InN₄Nb₃ (Pm3̄m, No. 221) | GGA-PBEsol (remark: doubtful: the cell and its end members may not have kept one structure) | energy of mixing from InN and NbN in the Fm-3m structure 233.3 meV/atom
tetragonal rutile O₂V | GGA-PBE | density of states within about 0.4 eV of the Fermi level 0.494 states/eV per atom | spin polarisation near the Fermi level 88.56 % | largest spin moment on one atom 1.181 μB
LaMg₂O₆Ta(112̄0) (R3̄, No. 148), 11.1-Å-thick slab | GGA-PBEsol | mean distance to the nearest neighbour 2.006 Å | distance between the film's outermost nuclei 9.718 Å | shortest distance between two atoms 1.854 Å
ZnAl2Se4 (I-4) | r²SCAN | volume 24.2 Å³ per atom [observed: volume 23.58 Å³/atom (diffraction)]
bcc Fe (Im-3m), (001) surface, 9.9 Å film | GGA-PBE | net magnetic moment 2.55 μB per atom
PtCo2Si6 (Immm), neutral Pt interstitial, 36-atom cell | GGA-PBE | density of states within about 0.4 eV of the Fermi level 0.229 states/eV per atom
C₆Ge₅Si(101̄0) (P31m, No. 157), 9.5-Å-thick slab | HSE | theoretical band gap 0.87 eV
NaSb (P21/c), neutral Sb vacancy (site 2 of 2), 32-atom cell, Sb-rich | GGA-PBEsol | formation energy 0.95 eV
211 MAX phase AlCV₂, Zn_Al, 1/8 substitution | r²SCAN | density of states within about 0.4 eV of the Fermi level 0.533 states/eV per atom
ordered Mg₀.₇₅Cd₀.₂₅S (Pm3̄m, No. 221) | PET-OMat-S (machine-learned potential) | highest zone-centre vibration of the computed cell 281.6 cm⁻¹ | energy of mixing from CdS and MgS in the Fm-3m structure 23.20 meV/atom
As₂Ga₄InP₃(010) (Cm, No. 8), 5.9-Å-thick slab | r²SCAN (remark: doubtful: it includes the strain energy of another functional's geometry) | surface energy 0.80 J/m²
CdMg₂O₄Zn (R3m, No. 160) | MACE-MPA-0+D3(BJ) (machine-learned potential) | formation energy -2.13 eV per atom
AuLa₂Pt₃Si₄ (C2, No. 5), V_La⁰ (next to 2 Au, 8 Pt and 8 Si), 30-atom supercell | r²SCAN | density of states within about 0.4 eV of the Fermi level 0.385 states/eV per atom
Ir₂Si₂Zn (P3̄m1, No. 164) | GGA-PBEsol (remark: doubtful: it includes the strain energy of another functional's geometry) | formation energy -0.43 eV per atom
GaInSSe (Cm, No. 8) | PBE+D3(BJ) | formation energy -0.58 eV per atom
MgCd2Zn2Te5 (Imm2), (010) surface, 8.9 Å film | PBE+D3 (remark: doubtful: it includes the strain energy of another functional's geometry) | surface energy 0.43 J/m²